Calculated properties

We ran evGW0@r²SCAN on a neutral Mg-on-Zn antisite in ordered Mg₀.₅Zn₀.₅S (I4̄2d, No. 122) (32 atoms per supercell) and found that its computed widest DOS gap near the Fermi level E_F is 4.515 eV and its computed HOMO-LUMO gap is 4.515 eV. We ran HSE on Bi substituting for Sb in CsLi2Sb (Pmmn) (1 in 8) and found that its computed widest DOS gap near the Fermi level E_F is 1.332 eV and its computed HOMO-LUMO gap is 1.332 eV. When H at the O position (next to 1 Au and 2 Mn) in MnAuO₃ (P1̄, No. 2) (1-in-18 replacement) is calculated with GW (G₀W₀@r²SCAN) (remark: not the ground state), the computed widest DOS gap near the Fermi level E_F is 1.551 eV and the computed HOMO-LUMO gap is 1.551 eV. We ran HSEsol on SnGe₅Te₆ (Cm, No. 8) and found that its computed widest DOS gap near the Fermi level E_F is 0.728 eV and its computed HOMO-LUMO gap is 0.728 eV. When Cu substituting for V in Sr3V2O8 (R-3m) (1 in 4) is calculated with HSE (remark: doubtful: the moment doesn't fit the electron count, so bands are partly filled on this k-mesh), the computed widest DOS gap near the Fermi level E_F is 2.748 eV, the computed HOMO-LUMO gap is 0.000 eV, the total spin moment m_s of the cell is 1.5 Bohr magnetons and the maximum spin magnetic moment on a single atom is 0.697 Bohr magnetons. Experiment gives undoped Sr3V2O8 (rhombohedral, R-3m) an optical gap of 3.85 eV (fundamental absorption boundary, optical absorption). When LaGe₂NbO₈ (I4̄, No. 82) is calculated with DSH, the computed widest DOS gap near the Fermi level E_F is 5.112 eV and the computed HOMO-LUMO gap is 5.112 eV. We ran rSCAN on a neutral vacancy on the Mg sublattice (site 1 of 3) in ordered Mg₀.₅Zn₀.₅O (Cm, No. 8) (36 atoms per supercell) and found that its computed widest DOS gap near the Fermi level E_F is 2.366 eV and its computed HOMO-LUMO gap is 0.000 eV. In the lab, Mg0.5Zn0.5O (alloy, P63mc) shows a band gap of 4.5 eV (film). We ran LDA on digallium tetraiodide (Cm, No. 8) and found that its computed widest DOS gap near the Fermi level E_F is 2.290 eV and its computed HOMO-LUMO gap is 2.290 eV. When WMoSSe₃ (Pmm2, No. 25) is calculated with HISS, the computed widest DOS gap near the Fermi level E_F is 1.578 eV and the computed HOMO-LUMO gap is 1.578 eV. When P substituting for S (next to 3 Sn) in Sn2Mo2S5Se3 (Cm) (1 in 15) is calculated with HSEsol, the computed widest DOS gap near the Fermi level E_F is 0.313 eV and the computed HOMO-LUMO gap is 0.000 eV. We ran vdW-DF2 on Pb at the Sc position (site 3 of 3) in Sc₃InAl₃N₇ (Cm, No. 8) (1-in-9 replacement) (remark: doubtful: the cells may differ in a second way, such as a distortion that only some of them made, so their differences needn't come from the stated change) and found that its computed widest DOS gap near the Fermi level E_F is 0.961 eV and its computed HOMO-LUMO gap is 0.063 eV. When Mg at the Bi position (site 2 of 2) in SrBi₂O₄ (C2/m, No. 12) (1-in-8 replacement) is calculated with HSE06+D3(BJ) (remark: doubtful), the computed widest DOS gap near the Fermi level E_F is 2.118 eV. When KScS₂ (R3̄m, No. 166) is calculated with DD-RSH-CAM, the computed widest DOS gap near the Fermi level E_F is 3.543 eV and the computed HOMO-LUMO gap is 3.543 eV. We ran LDA on Zn at the Bi position in skippenite (Bi₂Se₂Te) (1-in-14 replacement) and found that its computed widest DOS gap near the Fermi level E_F is 0.760 eV and its computed HOMO-LUMO gap is 0.000 eV. Measurements on undoped Bi2Se2Te (alloy, R-3m) find a band gap of 0.25 eV (ARPES at 10-80 K). When Mg₂Cd₅Se₂Te₅ (Cm, No. 8) is calculated with HSE, the computed widest DOS gap near the Fermi level E_F is 1.300 eV and the computed HOMO-LUMO gap is 1.300 eV. We ran LDA on strontium monoaluminate (P6₃, No. 173) and found that its computed widest DOS gap near the Fermi level E_F is 4.036 eV and its computed HOMO-LUMO gap is 4.036 eV. Measurements on SrAl2O4 (P21) find a band gap of 6.5 eV. When Ga7P4As2Sb (R3m) is calculated with CAM-B3LYP, the computed widest DOS gap near the Fermi level E_F is 3.070 eV and the computed HOMO-LUMO gap is 3.070 eV. We ran r²SCAN on Na at the In position in orthorhombic lanthanum indium oxide (Pnma, No. 62) (1-in-8 replacement) and found that its computed widest DOS gap near the Fermi level E_F is 3.712 eV and its computed HOMO-LUMO gap is 0.000 eV. When Hg at the Cd position in CsCdBiBr₆ (P312, No. 149) (1-in-6 replacement) is calculated with r²SCAN, the computed widest DOS gap near the Fermi level E_F is 3.099 eV and the computed HOMO-LUMO gap is 3.099 eV. When As substituting for P in KGaPH (P3m1) (25% As) is calculated with LDA, the computed widest DOS gap near the Fermi level E_F is 1.440 eV and the computed HOMO-LUMO gap is 1.440 eV. We ran GGA-PBEsol on Nb at the Ga position in wurtzite gallium monophosphide (1-in-18 replacement) (remark: doubtful) and found that its computed widest DOS gap near the Fermi level E_F is 0.445 eV. As measured, GaP (wurtzite, P63mc) has a band gap of 2.13 eV (nanostructure, 4 K). When distorted perovskite strontium hafnium sulfide is calculated with HSE, the computed widest DOS gap near the Fermi level E_F is 2.302 eV and the computed HOMO-LUMO gap is 2.302 eV. We ran GW (G₀W₀@r²SCAN) on Ge7Si5 (Pm) and found that its computed widest DOS gap near the Fermi level E_F is 0.991 eV and its computed HOMO-LUMO gap is 0.991 eV. When GaAlN2 (Cm) is calculated with mBJ, the computed widest DOS gap near the Fermi level E_F is 4.083 eV and the computed HOMO-LUMO gap is 4.083 eV. We ran HSE on a neutral F interstitial in ordered Rb₀.₈K₀.₂F (Immm, No. 71) (30 atoms per supercell) and found that its computed widest DOS gap near the Fermi level E_F is 4.521 eV, its computed HOMO-LUMO gap is 3.165 eV, its total spin moment m_s of the cell is 1 Bohr magnetons and its maximum spin magnetic moment on a single atom is 0.522 Bohr magnetons. When ReGe₁₁N₁₂O₆ (P1, No. 1) is calculated with PBE0 (remark: doubtful), the computed widest DOS gap near the Fermi level E_F is 2.494 eV. We ran HSE on SrRuIrO6 (P312) (remark: doubtful) and found that its computed widest DOS gap near the Fermi level E_F is 1.524 eV, its computed HOMO-LUMO gap is 1.524 eV and its maximum spin magnetic moment on a single atom is 1.981 Bohr magnetons. We ran HSE on Bi at the Mg position in Mg₂CdZn₂Te₅ (I4̄m2, No. 119) (1-in-6 replacement) (remark: doubtful: the cells may differ in a second way, such as a distortion that only some of them made, so their differences needn't come from the stated change) and found that its computed widest DOS gap near the Fermi level E_F is 0.828 eV and its computed HOMO-LUMO gap is 0.685 eV. When Si substituting for In in NaAgIn2Te4 (I-42m) (1 in 10) is calculated with HSE, the computed widest DOS gap near the Fermi level E_F is 0.893 eV and the computed HOMO-LUMO gap is 0.000 eV. When Pb at the In position in InGa₂As₃ (P1, No. 1) (1-in-6 replacement) is calculated with LAK, the computed widest DOS gap near the Fermi level E_F is 0.642 eV and the computed HOMO-LUMO gap is 0.000 eV. We ran vdW-DF-C09 on a neutral Fe interstitial in RbAg2FeV2O8 (P-3) (42-atom cell) (remark: not the ground state; doubtful) and found that its computed widest DOS gap near the Fermi level E_F is 0.649 eV. We ran HSE12s on Sc₆ReO₁₂ (R3̄, No. 148) (remark: doubtful) and found that its computed widest DOS gap near the Fermi level E_F is 1.870 eV.